Calculated properties

Q: What does GFN1-xTB (tight binding) give for Ga incorporated on the Si sublattice (Ga(Si)) (site 4 of 7) in SnSi₇C₄Ge₄ [#156] (x_Ga = 14.3%)?
A: The near-Fermi-level density of states (DOS, window half-width ≈ 0.4 eV) is 0.176 states/eV per atom.

When bulk CoPt (P4/mmm) is measured, the band gap is 0 eV (metallic, no gap).
Q: What does LDA give for the L11 CoPt (112̄0) surface (film 6.7 angstroms in thickness)?
A: The calculated band gap is 0.00 eV.

In the lab, the (110) surface of AlSb (F-43m) shows an ionisation energy of 5.22 eV ((110) face).
Q: What does LAK give for a (110) slab of aluminum antimonide AlSb [#216] (film 4.4 angstroms in thickness)?
A: The ionization potential (IP) is 5.31 eV.

Q: What does PET-OMat-S (machine-learned potential) give for the (010) surface of In2AlAs2Sb [Imm2] (6.4 Å film)?
A: The surface energy is 0.50 J m⁻².

Task: estimate the r2SCAN result for As incorporated on the S sublattice (As(S)) (site 2 of 2) in Cd₃SSeTe [#156] (1-in-6 replacement).
Answer: substitutional energy 1.96 eV

Task: estimate the PBE+D3(BJ) result for a (112̄0) slab of rubidium potassium hydride RbKH₂ [#166] (film 8.3 angstroms in thickness) (remark: doubtful: it includes the strain energy of another functional's geometry).
Answer: surface energy 0.36 J m⁻²

Q: What does PBEsol give for the δ-Ni₂Si (010) surface (film 3.7 angstroms in thickness)?
A: The surface energy is 2.23 J m⁻².

Task: estimate the revPBE result for the hafnium titanium silicide HfTiSi₄ [#38].
Answer: near-Fermi-level density of states (DOS, window half-width ≈ 0.4 eV) 0.284 states/eV per atom

When bulk Ga2O3 (corundum, R-3c) is measured, the smallest direct gap is 5.32 eV.
Task: estimate the HSE06@PBE result for the (0001) surface of α-Ga2O3 [R-3c] (6.7 Å film).
Answer: calculated lowest direct band-gap energy E_dir 4.935 eV

Task: estimate the HSE06 result for a 2D form of MoAsF [#160] (2 ML) (remark: doubtful).
Answer: ionization potential (IP) 6.31 eV

Task: estimate the LDA result for the vanadium tantalum telluride VTaTe₄ [#10].
Answer: net magnetic moment μ 0.15 μ_B/atom

Q: What does PBE+D3(BJ) give for a 2D form of RhAsI [#156] (3 ML) (remark: doubtful)?
A: The work function is 4.57 eV.

Q: What does PBEsol give for Mn incorporated on the Ni sublattice (Mn(Ni)) in 1T-NiTe₂ (1-in-9 replacement)?
A: The lattice constant a is 3.852 Å, the lattice parameter c is 5.177 Å and the volume change per atom is 1.290 %.

Q: What does MACE-MPA-0 (machine-learned potential) give for FeTeS [#14]?
A: The heat of formation is -0.09 eV atom⁻¹.

Q: What does MACE-MPA-0 (machine-learned potential) give for a sheet of ZrWS4?
A: The mean in-plane stiffness (2D Young's modulus) is 74.02 N/m.

As measured, VN (Fm-3m) has a formation enthalpy of -52 kcal/mol, or -1.13 eV/atom (298 K).
Q: What does revPBE give for WC-type VN (remark: doubtful: it includes the strain energy of another functional's geometry)?
A: The heat of formation is -1.02 eV atom⁻¹.

Task: estimate the HSE06@PBE result for a 2D form of GeSSe.
Answer: calculated band gap 0.70 eV

In the lab, RuS2 (Pa-3) shows a band gap of 1.22 eV (single crystal, optical absorption).
Task: estimate the HSE06@PBE result for RuS2 [Pnnm].
Answer: calculated band gap 1.60 eV

Q: What does PBEsol give for Fe incorporated on the Zn sublattice (Fe(Zn)) (site 1 of 3) in Zn₃TeO₆ [#146] (x_Fe = 8.33%) (remark: doubtful: the moment doesn't fit the electron count, so bands are partly filled on this k-mesh)?
A: The calculated largest eigenvalue gap in the neighborhood of the Fermi level is 0.881 eV and the calculated E_gap (HOMO-LUMO) is 0.000 eV.

Q: What does PBE give for the TiNb₂CN₂ (101̄0) surface [#164] (film 5.4 angstroms in thickness)?
A: The mean nearest-neighbour distance is 1.992 Å, the vertical distance between the film's topmost and bottommost nuclei is 4.092 Å and the minimum distance between any two atoms is 1.909 Å.

Task: estimate the PBE+D3(BJ) result for intermetallic BaSrPb₆ [#225].
Answer: mean atomic volume 32.5 Å³ per atom

Q: What does r2SCAN give for Mg incorporated on the Ti sublattice (Mg(Ti)) in titanium tungsten carbide TiWC [#156] (1-in-9 replacement)?
A: The near-Fermi-level density of states (DOS, window half-width ≈ 0.4 eV) is 0.396 states/eV per atom.

Q: What does PBEsol give for the L12 Pt₃Cd (111) surface (film 4.6 angstroms in thickness)?
A: The near-Fermi-level density of states (DOS, window half-width ≈ 0.2 eV) is 1.165 states/eV per atom.

Task: estimate the r2SCAN result for Zn4Se2TeS [I-42m].
Answer: bulk modulus K 64 GPa